First-principles data

KOH·4H2O (#1)
functional: r2SCAN+rVV10
V/N: 8.2 Å³/atom
expt.: KH9O5 (P21/c): volume 9.34 Å³/atom (diffraction)

CsFe2F7 (#26)
functional: r2SCAN+U
V/N: 15.5 Å³/atom

Au3Cd3Sn7 (#156)
functional: r2SCAN
V/N: 27.9 Å³/atom

Ba4Fe3GeO12 (#204)
functional: PBE
V/N: 12.7 Å³/atom

KFeO2 (potassium ferrite) (#40)
functional: r2SCAN+U
V/N: 17.9 Å³/atom
expt.: KFeO2 (Pbca): volume 15.55 Å³/atom (diffraction)

AgSn3Te4 (#221)
functional: r2SCAN+rVV10
V/N: 29.5 Å³/atom

MnRhSi (Pnma)
functional: PBE
V/N: 13.8 Å³/atom

beta-antimony tetroxide (#15)
functional: r2SCAN
V/N: 12.9 Å³/atom
expt.: volume 12.66 Å³/atom (diffraction)

KMgBrCl2 (P4/mmm)
functional: r2SCAN
V/N: 26.4 Å³/atom

FePS4 (#12)
functional: r2SCAN+rVV10
V/N: 20.6 Å³/atom

NaMnP (Pnma)
functional: r2SCAN+rVV10
V/N: 17.6 Å³/atom

Tl2CrBr4 (#64)
functional: r2SCAN+rVV10
V/N: 31.3 Å³/atom